{"formula": "h-magnesia", "sg": "No. 194", "case": "at 16 GPa", "expt.": "MgO (rocksalt, Fm-3m) at ambient pressure: highest zone-centre phonon = 396 cm⁻¹ (single crystal, 300 K, infrared spectroscopic ellipsometry)", "xc": "rigid-ion Morse (force field)", "remark": "without LO-TO splitting", "top zone-centre optical mode [1/cm]": 699}
{"formula": "hafnium trichloride", "sg": "No. 12", "xc": "rev-vdW-DF2", "density [g/cm³]": 4.995, "average nearest-neighbor distance [Å]": 2.480, "length of lattice vector a [Å]": 5.890, "length of lattice vector b [Å]": 10.62, "c-axis length [Å]": 6.056, "interaxial angle β in the conventional cell [degrees]": 90.92}
{"formula": "gallium orthophosphate", "sg": "No. 152", "case": "at 15 GPa", "expt.": "GaPO4 (C2221) at ambient pressure: volume = 13.89 Å³/atom (diffraction)", "xc": "DFT (PBEsol)", "atomic volume [Å3/atom]": 10.1}
{"formula": "Na6CSe", "sg": "No. 187", "xc": "MACE-MPA-0 (machine-learned potential)", "lowest ω_opt(Γ) (< 0 if imaginary) [1/cm]": -61.08}
{"formula": "Rb2PbPBr", "sg": "Cmmm", "xc": "PET-OMAD-S (machine-learned potential)", "atomic volume [Å3/atom]": 37.4}
{"formula": "intermetallic YHfRu2", "sg": "No. 123", "xc": "PET-MAD-S 1.6 (machine-learned potential)", "arithmetic mean of the Voigt and Reuss shear moduli [GPa]": 59.91, "Hill Young's modulus EH [GPa]": 157.6, "C11 [GPa]": 301.0, "C12 [GPa]": 64.73, "C13 [GPa]": 67.52, "C33 [GPa]": 278.4}
{"formula": "intermetallic AgAuSn8", "sg": "No. 21", "xc": "DFT (PBE)", "E_f [eV per atom]": 0.01}
{"formula": "wurtzite gallium(III) phosphide", "expt.": "GaP (cubic, F-43m): bulk modulus = 89 GPa", "xc": "DFT (PBEsol)", "bulk modulus B0 [GPa]": 85}
{"formula": "fluorite-type nickel disilicide", "case": "-1% uniaxial strain along [111]", "expt.": "unstrained NiSi2 (Fm-3m): volume = 13.17 Å³/atom (diffraction)", "xc": "DFT (PBE)", "atomic volume [Å3/atom]": 13.4}
{"formula": "alpha-BiBO", "sg": "No. 5", "expt.": "volume = 11.13 Å³/atom (diffraction)", "xc": "PET-OMAD-S (machine-learned potential)", "atomic volume [Å3/atom]": 11.6}
{"formula": "Ge3Si3N8", "sg": "No. 6", "xc": "DFT (PBEsol)", "length of lattice vector a [Å]": 7.821, "length of lattice vector b [Å]": 2.994, "c-axis length [Å]": 7.828, "density [g/cm³]": 4.315, "average nearest-neighbor distance [Å]": 1.763, "interaxial angle β in the conventional cell [degrees]": 119.6}
{"formula": "GeSiO3", "sg": "No. 148", "xc": "DFT (LDA)", "atomic volume [Å3/atom]": 11.6}
{"formula": "hexagonal perovskite cesium magnesium trichloride", "case": "+1.5% uniaxial strain along [0001], other dimensions held", "xc": "DFT (PBE)", "remark": "without LO-TO splitting", "top zone-centre optical mode [1/cm]": 352}
{"formula": "intermetallic FeCoNi2", "sg": "No. 25", "case": "+2.4% biaxial strain in the (100) plane, other dimensions held", "xc": "MEAM (force field)", "strain energy per atom [meV atom⁻¹]": 16.64, "average in-plane stress (σxx + σyy)/2 (tensile > 0) [GPa]": 9.316}
{"formula": "tungsten tin sulfide WSn2S6", "case": "atomically thin sheet", "xc": "DFT (LDA)", "workfunction [eV]": 6.37}
{"formula": "sodium bismuth sulfide", "sg": "No. 166", "xc": "DFT (PBE)", "lowest ω_opt(Γ) (< 0 if imaginary) [1/cm]": 80.88}